- InPF6 (space group R-3, rhombohedral): DSH calculated minimum vertical band gap 8.064 eV
- VReTe4 (space group Cm, monoclinic), under 4 GPa pressure: HSEsol calculated Eg 0.00 eV
- Bi2InS4I (space group C2/m), +1.5% biaxial strain in the (001) plane: r²SCAN (remark: doubtful) hole effective mass mh* harmonically averaged over directions 0.865 m0
- Nb2W4Mo3 (space group P-3m1): r2SCAN+rVV10 (remark: doubtful: it includes the strain energy of another functional's geometry) enthalpy of formation -0.05 eV/atom
- Ir3PbB (space group R-3m, rhombohedral): GGA-PBEsol enthalpy of formation 0.03 eV/atom
- K2NiF4-type Ca2GeO4, +1.5% biaxial strain in (001), no Poisson relaxation: revTPSS calculated minimum vertical band gap 3.572 eV
- W2Cu (space group P6_3/mmc, hexagonal): LAK calculated Eg 0.00 eV
- C6H15N3O7 (space group P2_1, monoclinic): HISS calculated minimum vertical band gap 6.271 eV
- cubic Ba2BiTaO6 (space group Fm-3m): MVS calculated Eg 2.91 eV [measured: Ba2BiTaO6 (R-3): band gap = 3.2 eV (film, 40 nm, optical absorption)]
- LaMnAl4 (space group Pmma, orthorhombic): PET-OMat-S (machine-learned potential) enthalpy of formation -0.38 eV/atom
- TaRu8 (space group I4/mmm), +1% uniaxial strain along [001], other dimensions held: r²SCAN electronic density of states near the Fermi level (within about 0.2 eV) 1.099 states/eV per atom, E(ε) − E(0) 1.869 meV atom⁻¹, uniaxial stress (tension positive) 4.499 GPa
- Mn2CoPb (space group F-43m, cubic): rSCAN magnetic moment per atom 2.25 μ_B/atom
- C6H4ClNO (space group P2_1, monoclinic), (100)-plane biaxial strain: -2%: r2SCAN+D3(BJ) (remark: doubtful) hole effective mass mh* harmonically averaged over directions 2.723 m0
- ordered Mg0.5Zn0.5MoN2 (space group P-3m1, trigonal), uniaxially strained by -2.4% along [0001]: r²SCAN hole effective mass mh* harmonically averaged over directions 0.624 m0, E(ε) − E(0) 11.04 meV atom⁻¹, uniaxial stress (tension positive) -15.07 GPa
- In3GaN4 (space group Pm-3m): PET-OMAD-S (machine-learned potential) atomic volume 11.9 Å³/atom
- CaSb (space group P6_3/mmc, hexagonal): HSE06 calculated Eg 0.00 eV
- Mn2Ni2Au (space group P4/mbm): OFR2 magnetic moment per atom 1.58 μ_B/atom
- NaLaTi2O6 (space group P4/mmm, tetragonal), (100)-plane biaxial strain: -2%: GGA-PBEsol (remark: doubtful) electron effective mass 0.59 m0
- C15H10O2 (space group P-1, triclinic), under 1.5 GPa pressure: r2SCAN+rVV10 calculated Eg 1.83 eV
- Cs2Hg2Br2I3Cl (space group Pm), -1.6% uniaxial strain along [001]: SevenNet-0 (machine-learned potential) (remark: doubtful: it relaxed to a cell whose proportions differ from the given one's by over 8%) E(ε) − E(0) 0.140 meV atom⁻¹, uniaxial stress (tension positive) -0.058 GPa
- ordered In0.5Ga0.5P0.5Sb0.5 (space group P222_1, orthorhombic): PET-MAD-S 1.6 (machine-learned potential) GH 29.13 GPa, E_VRH 74.35 GPa, ν_VRH 0.276, theoretical Vickers hardness (Hv, empirical model) 4.399 GPa, longitudinal sound velocity vl (polycrystalline) 4.273 km/s, transverse acoustic velocity vT in polycrystalline form 2.376 km/s
- AlB2-type CrB2, (0001)-plane biaxial strain: +2%: AM05 electronic density of states near the Fermi level (within about 0.2 eV) 0.830 states/eV per atom, average Fermi velocity 2.822 10⁵ m/s, spin polarization ratio near the Fermi energy 27.33 %, maximum atom-resolved spin moment 0.212 μB, E(ε) − E(0) 10.53 meV atom⁻¹, ⟨σ∥⟩ (tension positive) 11.91 GPa [measured: unstrained CrB2 (hexagonal C32 (AlB2-type), P6/mmm): ordered moment = 0.5 μB (single crystal, for Cr, neutron scattering)]
- SiO2 (space group P1, triclinic): r2SCANh calculated minimum vertical band gap 7.363 eV [measured: SiO2 (P42/mnm): optical gap = 8.75 eV (single crystal, 290 K, optical absorption threshold)]
- C6H16ClN (space group P31c), at 0.5 GPa: CHGNet 0.3.0+D3(BJ) (machine-learned potential) (remark: without LO-TO splitting) highest-frequency Γ mode without LO–TO splitting 3010 1/cm
- Rh3PtCu (space group R3m, rhombohedral), under 2.5 GPa pressure: GGA-PBEsol calculated Eg 0.00 eV
- HfZr2CrC4 (space group P1, triclinic), P1-ordered: GGA-PBEsol atomic volume 11.7 Å³/atom
- Sn3S4Se2, two-dimensional (2D) nanosheet: HSE06@PBE valence band maximum below the vacuum level 6.61 eV
- ordered Ta0.5Nb0.5S2 (space group P-3m1, trigonal), (0001)-plane biaxial strain: +1%: r2SCAN+D3(BJ) calculated Eg 0.00 eV
- cubic K2SnCl6 (space group Fm-3m, cubic): GGA-PBEsol enthalpy of formation -1.51 eV/atom [measured: formation enthalpy = -1518 kJ/mol (single crystal, 298 K)]
- IrCo4Ag (space group P3m1, trigonal): HSE06 enthalpy of formation -0.01 eV/atom
- Nb2CrMn (space group Fm-3m, cubic): HSE06 softest optical mode frequency at q = 0 (negative if unstable) 239.3 1/cm
- K2CaCl4 (space group I4/mmm): LDA atomic volume 29.3 Å³/atom